{"formula": "Hg₄B₆O₁₃", "sg": "I-43m", "xc": "r2SCAN, averaged at 300 K", "average effective mass of holes [mₑ]": 13.34}
{"formula": "Li₂ZnO₂", "sg": "P4₂/nmc", "xc": "the Bethe-Salpeter equation (on r2SCAN's bands)", "lowest singlet exciton binding energy from the Bethe–Salpeter equation [eV]": 0.496, "energy offset ΔE of the lowest optically bright exciton from the lowest singlet state [meV]": 0.000, "total oscillator strength f_tot of the first bright exciton [per nm³]": 2.46, "exciton singlet–triplet splitting [meV]": 107.2}
{"formula": "NaAsS₂", "sg": "P2₁/c", "xc": "r2SCAN+rVV10", "calculated band gap [eV]": 1.53, "lab value": "band gap = 2.23 eV"}
{"formula": "Be₂Br₃F", "sg": "P-31m", "xc": "r2SCAN", "formation energy with respect to competing phases [meV atom⁻¹]": 18}
{"formula": "CaCuSi", "sg": "P63/mmc", "xc": "LDA", "density [g cm⁻³]": 3.85, "total DOS at the Fermi energy [per eV per atom]": 0.87}
{"formula": "BaIr₂As₂", "sg": "I4/mmm", "xc": "r2SCAN+rVV10", "density [g cm⁻³]": 10.53, "formation energy with respect to competing phases [meV atom⁻¹]": -32, "cohesive energy [eV/atom]": 5.46, "total DOS at the Fermi energy [per eV per atom]": 0.53}
{"formula": "Tl₂Se₃Cl₂", "sg": "C2", "xc": "r2SCAN+rVV10", "mean atomic volume [Å3/atom]": 29.2}
{"formula": "Er₄Hf₃O₁₂", "sg": "P-1", "xc": "r2SCAN", "heat of formation [eV/atom]": -3.94}
{"formula": "Cs₂ReI₆", "sg": "Fm-3m", "xc": "r2SCAN+rVV10, averaged at 300 K", "average effective mass of holes [mₑ]": 1.13}
{"formula": "RuPd₂Al₃", "sg": "P-3m1", "xc": "r2SCAN", "density [g cm⁻³]": 7.92, "formation energy with respect to competing phases [meV atom⁻¹]": 70, "cohesive energy [eV/atom]": 5.05, "total DOS at the Fermi energy [per eV per atom]": 0.41}
{"formula": "ZnSb₂", "sg": "P2₁2₁2₁", "xc": "r2SCAN+rVV10", "net magnetic moment μ [μB per atom]": 0.00}
{"formula": "RbAsSe2", "sg": "C2/m", "xc": "HSE06", "mean atomic volume [Å3/atom]": 35.3, "lab value": "RbAsSe2 (C2/c): volume = 32.94 Å³/atom (diffraction)"}
{"formula": "CsNaSb₂Se₄", "sg": "P2/c", "xc": "r2SCAN+rVV10", "heat of formation [eV/atom]": -0.77}
{"formula": "CsYZnSe3", "sg": "Cmcm", "xc": "r2SCAN", "density [g cm⁻³]": 4.75, "formation energy with respect to competing phases [meV atom⁻¹]": -32, "cohesive energy [eV/atom]": 3.98, "lab value": "density = 4.864 g/cm³ (orthorhombic, single crystal, 153 K, X-ray density)"}
{"formula": "KLuO₂", "sg": "R-3m", "xc": "r2SCAN, of the electrons alone, at long wavelengths", "optical index n": 1.851, "n_max − n_min": 0.142}
{"formula": "barite-type SrSO₄", "xc": "r2SCAN+rVV10", "heat of formation [eV/atom]": -2.49, "lab value": "formation enthalpy = -345.3 kcal/mol, or -2.496 eV/atom (celestite, 298 K)"}
{"formula": "CuAl₂O₄ spinel", "xc": "r2SCAN", "mean atomic volume [Å3/atom]": 9.4, "lab value": "volume = 9.40 Å³/atom (diffraction)"}
{"formula": "Cs₂Ni₃Se₄", "sg": "Fmmm", "xc": "r2SCAN", "high-frequency dielectric constant": 7.04}
{"formula": "NaSrInO₃", "sg": "C2/m", "xc": "HSE06", "mean atomic volume [Å3/atom]": 13.7}
{"formula": "NbS₂I₂", "sg": "C2/m", "xc": "r2SCAN+D3", "mean atomic volume [Å3/atom]": 29.0}
{"formula": "Cs₂TiBr₆", "sg": "Fm-3m", "xc": "r2SCAN+rVV10", "mean atomic volume [Å3/atom]": 33.2}
{"formula": "VCo3B4", "sg": "Pmm2", "xc": "r2SCAN", "density [g cm⁻³]": 6.98, "formation energy with respect to competing phases [meV atom⁻¹]": 83, "cohesive energy [eV/atom]": 5.82, "total DOS at the Fermi energy [per eV per atom]": 0.42}
{"formula": "CuGaSi₂P₄", "sg": "Pmn2₁", "xc": "r2SCAN", "net magnetic moment μ [μB per atom]": 0.00}
{"formula": "cubic double perovskite Ba₂MgWO₆", "xc": "the Bethe-Salpeter equation (on r2SCAN's bands)", "lowest singlet exciton binding energy from the Bethe–Salpeter equation [eV]": 1.100, "energy offset ΔE of the lowest optically bright exciton from the lowest singlet state [meV]": 614, "total oscillator strength f_tot of the first bright exciton [per nm³]": 1.68, "oscillator strength of the first bright exciton along its strongest polarization direction [per nm³]": 1.7, "exciton singlet–triplet splitting [meV]": 350.7}
{"formula": "cubic antiperovskite Ca₃SbN", "xc": "r2SCAN, without spin-orbit coupling, averaged at 300 K", "average effective mass of holes [mₑ]": 0.32}
{"formula": "Nb₂Ni", "sg": "I4/mcm", "case": "temperature: 300", "xc": "self-consistent phonons (a learned potential corrected by PBEsol, on DFT's structure as the potential relaxed it when warm)", "lowest static phonon frequency in the superlattice at room temperature (SCPH, PBEsol-corrected potential) [cm-1]": 60, "lowest static phonon frequency among modes that double the unit cell at room temperature from SCPH using a potential corrected to PBEsol [cm-1]": 77, "static frequency of the lowest zone-center optical phonon at room temperature (SCPH, PBEsol-corrected potential) [cm-1]": 111, "degree of anharmonicity at room temperature with zero-point vibrations included, from SCPH using a PBEsol-corrected machine-learning potential": 0.15, "volume per atom at room temperature (SCPH, PBEsol-corrected ML potential) [Å3/atom]": 15.35, "vibrational free energy at room temperature (SCPH, PBEsol-corrected ML potential) [meV atom⁻¹]": -15.1}
{"formula": "TiO(SeO4)", "sg": "C2/c", "xc": "HSE06", "calculated band gap [eV]": 4.40}
{"formula": "RbMgBO3", "sg": "P213", "xc": "a calculation of effective masses (r2SCAN on HSE06's structure, without spin-orbit coupling)", "energy separation between the VBM and the opposite-spin valence band edge [eV]": 0.00}
{"formula": "Ca₂IrI", "sg": "R-3m", "xc": "r2SCAN+rVV10", "net magnetic moment μ [μB per atom]": 0.00}
{"formula": "Ba₄Hf₃PoO₁₂", "sg": "I4/m", "xc": "r2SCAN", "net magnetic moment μ [μB per atom]": 0.00}
{"formula": "Sr₃Zr₂O₇", "sg": "Cmc2₁", "xc": "HSE06", "calculated smallest direct band-gap energy Eg,dir [eV]": 5.40}
{"formula": "Hf₂Nb₃H", "sg": "I-4m2", "xc": "linear response in PBEsol", "λ": 0.97}